Calculated properties

| formula | space group | system | lab value | functional | remark | result |
|---|---|---|---|---|---|---|
| SrZn2 | Fd-3m, cubic | - | - | GGA-PBEsol | - | min. optical phonon freq. at Γ (imag. as negative) 76.64 cm⁻¹ |
| ZrHfO4 | I-4m2 | -1.5% biaxial strain in the (001) plane | - | PET-MAD-S 1.6 (machine-learned potential) | - | strain energy 5.316 meV/atom; direction-averaged in-plane stress σip (positive for tension) -3.976 GPa |
| C15 ZrV2 | Fd-3m, cubic | - | volume 17.01 Å³/atom (diffraction) | GGA-PBEsol | - | atomic volume 15.9 Å^3/atom |
| PtAu | P-6m2 | - | Au0.5Pt0.5 (alloy): band gap 0 eV (metallic, no gap) | MS2 | - | calculated E_gap 0.00 eV |
| Y2InGaS6 | P-6m2 | - | - | r²SCAN | - | formation energy -1.49 eV per atom |
| Ga3NPAs | P3m1, trigonal | - | - | GGA-PBE | - | formation energy -0.22 eV per atom |
| ScMn5Sn2C2 | I4/mmm, tetragonal | +1.5% biaxial strain in the (110) plane, other dimensions held | - | GGA-PBE | - | electronic density of states near the Fermi level (within about 0.2 eV) 0.808 states/eV per atom; spin polarization near the Fermi level -31.51 %; maximum local spin moment 2.874 Bohr magnetons; direction-averaged in-plane stress σip (positive for tension) 3.079 GPa |
| SnGeSiS6 | Cc, monoclinic | - | - | r²SCAN | - | formation energy -0.50 eV per atom |
| W6ZnSiSe6 | P-6, hexagonal | +2.25% uniaxial strain along [0001] | - | GGA-PBE | - | electronic density of states near the Fermi level (within about 0.4 eV) 0.317 states/eV per atom; strain energy 7.517 meV/atom; uniaxial stress (tension positive) 5.644 GPa |
| GeSnSi4N8 | P1, triclinic | - | - | vdW-DF-C09 | doubtful | hole conductivity effective mass (directional harmonic mean) 1.293 mₑ |
| Fe | Im-3m | - | bulk modulus 170 GPa (isothermal) | GGA-PBE | - | incompressibility 173 GPa |
| Ta2NbSi6 | C222, orthorhombic | -0.8% biaxial strain in the (100) plane | - | GGA-PBE | - | a-axis lattice constant 4.826 Å; b-axis lattice constant 8.269 Å; c lattice constant 6.554 Å; crystal density 7.916 g/cm3; average nearest-neighbor distance 2.568 Å; shortest center-to-vertex distance in the Si coordination polyhedron 2.551 Å |
| Nb2CN | P4/nmm | -2.4% uniaxial strain along [001] | - | r²SCAN | doubtful | strain energy 13.56 meV/atom |
| MoFe | Cmmm, orthorhombic | - | MoFe (P42/mnm): density 9 g/cm³ | GGA-PBEsol | - | a-axis lattice constant 3.130 Å; b-axis lattice constant 4.090 Å; c lattice constant 4.124 Å; crystal density 9.549 g/cm3; average nearest-neighbor distance 2.575 Å |
| BiRuTi2O6 | R3, rhombohedral | - | - | DFT-LDA | - | calculated E_gap 0.00 eV |
| Sr2NbHfO6 | P4/mmm | at 8 GPa | - | GGA-PBEsol | - | atomic volume 12.8 Å^3/atom |